Computed values

Sb2As2Se5I2 (C2) by r2SCAN+rVV10 => average volume per atom 31 Å3/atom
SnCa2GeTe4 (Cm) by r2SCAN => average volume per atom 32 Å3/atom
In4Pd4Ca3 (I-43m) by r2SCAN => average volume per atom 24 Å3/atom
Ag2FeGaTe4 (P-4m2) by r2SCAN+rVV10 => average volume per atom 30 Å3/atom
TaAgO3 (Cc) by r2SCAN => average volume per atom 14 Å3/atom [lab value: TaAgO3 (R3c): volume = 12.10 Å³/atom (diffraction)]
NbNaN2 (R-3m) by HSE06 => average volume per atom 12 Å3/atom
Pd2ScSi2 (I4/mmm) by r2SCAN => average volume per atom 16 Å3/atom
Cu5Y6Si7 (P-62m) by PBEsol => average volume per atom 18 Å3/atom
SnTe (P63/mmc) by r2SCAN+rVV10 => average volume per atom 32 Å3/atom [lab value: SnTe (Fm-3m): volume = 31.45 Å³/atom (diffraction)]
LiAlH4 (Cmmm) by r2SCAN+rVV10 => average volume per atom 8 Å3/atom [lab value: LiAlH4 (P21/c): volume = 11.47 Å³/atom (diffraction)]
FeSi-type AlPd by r2SCAN => average volume per atom 14 Å3/atom
KNaPb2O3 (P1) by r2SCAN => average volume per atom 20 Å3/atom